Calculated properties

At the GW (G0W0@PBE) level, Bi2CaMg2 in No. 164 shows a calculated band gap of 1.11 eV.

According to MACE-MPA-0 (machine-learned potential), ScTaIr6B in F-43m has a bulk modulus of 319 GPa.

At the DFT (r2SCAN) level, AsH8Na2O10P in No. 6 (at 6 GPa) (remark: doubtful) shows a hole mass (harmonic mean over directions) of 6.869 m_e.

At the DFT (PBE) level, AgCrS2 in R3m (+2% uniaxial strain along [0001], other dimensions held) shows a largest spin moment on one atom of 2.726 μB, an energy relative to the unstrained cell of 3.141 meV/atom and a uniaxial stress, positive in tension of 2.980 GPa. When AgCrS2 (R3m) is measured, the ordered moment is 2.66 μB (for Cr, at 1.5 K, by neutron diffraction, on a powder).

According to DFT (PBEsol), Sb in Pm-3m has a density of states within about 0.2 eV of the Fermi level of 0.478 states/eV per atom and a mean Fermi velocity of 15.98 10⁵ m/s.

According to DFT (PBE), O2Zr in No. 137 (at 2.5 GPa) has a volume of 11.4 Å³ per atom. Experiment gives O2Zr (P42/nmc) at ambient pressure a volume of 11.16 Å³/atom (diffraction).

According to DFT (PBE), Cs2InAuBr6 in Fm-3m has a volume of 34.5 Å³ per atom.

At the DFT (PBEsol) level, CdZnSSe in Pmc21 (+2.4% uniaxial strain along [010], other dimensions held) (remark: doubtful) shows a static dielectric constant of 10.6.

According to DFT (r2SCAN), O6PbSrTa2 in No. 123 (+0.75% biaxial strain in the (110) plane) has a density of states within about 0.2 eV of the Fermi level of 0.364 states/eV per atom, an energy relative to the unstrained cell of 1.199 meV/atom and a mean in-plane stress, positive in tension of 1.907 GPa.

According to GLLB-SC, Na2O4SnSr in No. 187 (+1.6% uniaxial strain along [0001]) has a mean electron effective mass of 0.65 electron masses.

At the DFT (r2SCAN) level, MnP-type PdSi shows a density of states within about 0.2 eV of the Fermi level of 0.267 states/eV per atom.

According to PET-OMAD-S (machine-learned potential), Be2GeLiSn in No. 129 (remark: without LO-TO splitting) has a highest zone-center phonon frequency of 584 cm⁻¹.

According to DFT (PBEsol), C2Co6LiTi in No. 123 has a bulk modulus of 225 GPa.

According to CHGNet 0.3.0 (machine-learned potential), an ultrathin sheet of MoSSe (+1% biaxial strain in its plane) (remark: without LO-TO splitting) has a highest zone-center phonon frequency of 364 cm⁻¹.

At the PBE+U level, Bi2Co2In2O9 in No. 55 shows a formation energy of -1.54 eV per atom.

At the PET-OMAD-S (machine-learned potential) level, Ag2CsSbTe4 in No. 121 shows a formation energy of -0.15 eV per atom.

At the PBE+U level, LiMnNiO4 in No. 74 shows a net magnetic moment of 0.57 μB per atom.

According to mBJ, ordered Cd0.2Hg0.4Zn0.4S in No. 44 (+0.75% biaxial strain in the (010) plane) has a mean electron effective mass of 0.23 electron masses.

At the DFT (PBE) level, Ni16Os7Sc6 in No. 225 shows a net magnetic moment of 0.00 μB per atom.

At the DFT (PBE) level, Al2MgO6Zr in No. 155 shows a volume of 9.7 Å³ per atom.

At the PBE+U level, MnSe2O6 in P21/c shows a net magnetic moment of 0.33 μB per atom.

According to PET-MAD-S 1.6 (machine-learned potential), ordered ZnS0.25Se0.5Te0.25 in No. 156 has a bulk modulus of 59 GPa.

At the revTPSS level, La2RuAlO6 in I4/m (+1% biaxial strain in the (001) plane) shows a density of states within about 0.2 eV of the Fermi level of 0.387 states/eV per atom, a spin polarisation near the Fermi level of -94.07 % and a largest spin moment on one atom of 0.729 μB.

At the DFT (PBE) level, Ag2BaSe4Sn in No. 23 (-1.5% uniaxial strain along [001]) shows a longest distance from Ag to its first shell of neighbours of 2.566 Å and a mean transverse strain of 0.454 %.